DFT results

orthorhombic SrYAuSe₃ (space group #63) / PBEsol / formation energy from the elements -1.49 eV per atom
monoclinic Cs₃Ag₂I (space group #15) / SevenNet-l3i5 (machine-learned potential) / formation energy from the elements -0.48 eV per atom
monoclinic BiSbO₃ (space group #4) / r2SCAN (remark: doubtful: it includes the strain energy of another functional's geometry) / formation energy from the elements -1.37 eV per atom
Nb2CrFe3 (space group P63/mmc) / PBEsol / formation energy from the elements -0.17 eV per atom
orthorhombic ordered AlSb₀.₇₅P₀.₂₅ (space group #74) / HSE06 / formation energy from the elements -0.28 eV per atom
monoclinic InGa₅Bi₆ (space group #12) / MACE-MPA-0 (machine-learned potential) / formation energy from the elements 0.07 eV per atom
HfAu5 (space group C2/m) / HSE06 (remark: doubtful: it includes the strain energy of another functional's geometry) / formation energy from the elements -0.28 eV per atom
trigonal Ni₂AgCuIn₂ (space group #156) / HSE06 (remark: doubtful: it includes the strain energy of another functional's geometry) / formation energy from the elements -0.04 eV per atom
monoclinic Ba₂Ag₂Al₂GaSn₃ (space group #5) / BEEF-vdW (remark: doubtful: it includes the strain energy of another functional's geometry) / formation energy from the elements -0.33 eV per atom
RhGe (space group Pnma) / PBEsol / formation energy from the elements -0.59 eV per atom; vs expt.: formation enthalpy -113.8 kJ/mol (direct synthesis calorimetry)
tetragonal K₂MgSnS₄ (space group #121) / HSE06 / formation energy from the elements -1.13 eV per atom
monoclinic Zr₅Se₅O₃ (space group #8) / MACE-MPA-0 (machine-learned potential) / formation energy from the elements -1.95 eV per atom
MgZnGeSiAs4 (space group I-4) / MS1 / formation energy from the elements -0.25 eV per atom
tetragonal HfMn₂Pt₉ (space group #123) / BEEF-vdW (remark: doubtful: it includes the strain energy of another functional's geometry) / formation energy from the elements -0.59 eV per atom
VTiSi4 (space group F222) / SevenNet-l3i5 (machine-learned potential) / formation energy from the elements -0.53 eV per atom
triclinic Ag₃AuAl₄S₂Te₆ (space group #1) / HSE06 (remark: doubtful: it includes the strain energy of another functional's geometry) / formation energy from the elements -0.54 eV per atom
monoclinic ordered W₀.₄Mo₀.₆S₁.₈Se₀.₂ (space group #8), 2D sheet, 1 ML / r²SCAN+D3(BJ) / formation energy from the elements -0.92 eV per atom
Ta2AlC MAX phase (space group P63/mmc) / r2SCAN / formation energy from the elements -0.62 eV per atom
orthorhombic ordered Hf₀.₅Ti₀.₅Pd₂ (space group #65) / PBEsol (remark: doubtful: it relaxed to a cell whose proportions differ from the given one's by over 8%) / formation energy from the elements -0.71 eV per atom
orthorhombic V₃B₄ (space group #71) / LDA (remark: doubtful: it includes the strain energy of another functional's geometry) / formation energy from the elements -0.87 eV per atom; vs expt.: formation enthalpy -486.6 kJ/mol (298 K)
monoclinic Y₄PdNi (space group #15) / r²SCAN+rVV10 / formation energy from the elements -0.38 eV per atom
monoclinic Cu₃AgSb₄S₈ (space group #6) / r2SCAN / formation energy from the elements -0.31 eV per atom
monoclinic ordered Hf₀.₂₅Zr₀.₇₅S₁.₅Se₀.₅ (space group #8) / r²SCAN+D3(BJ) / formation energy from the elements -1.80 eV per atom
monoclinic Ru₂BiPb₃ (space group #12) / HSE06 / formation energy from the elements 0.16 eV per atom
monoclinic Sn₅Se₇ (space group #12) / PBEsol / formation energy from the elements -0.39 eV per atom
cubic Ca₄CdAg₃ (space group #229) / r2SCAN / formation energy from the elements -0.29 eV per atom
orthorhombic Sr₂CdBi₂ (space group #36) / r2SCAN / formation energy from the elements -0.89 eV per atom
HfSnS2SeTe (space group P1) / r²SCAN+D3(BJ) / formation energy from the elements -0.94 eV per atom
monoclinic ordered ZrTe₂.₅S₀.₅ (space group #6) / rev-vdW-DF2 / formation energy from the elements -0.81 eV per atom
BaAu2GeS2Se2 (space group P21212) / HSE06 / formation energy from the elements -0.82 eV per atom
ZrRuGe (space group Pnma) / MS-PBEl (remark: doubtful: it includes the strain energy of another functional's geometry) / formation energy from the elements -0.83 eV per atom
Ti2BN (space group Cmcm) / r2SCAN / formation energy from the elements -1.46 eV per atom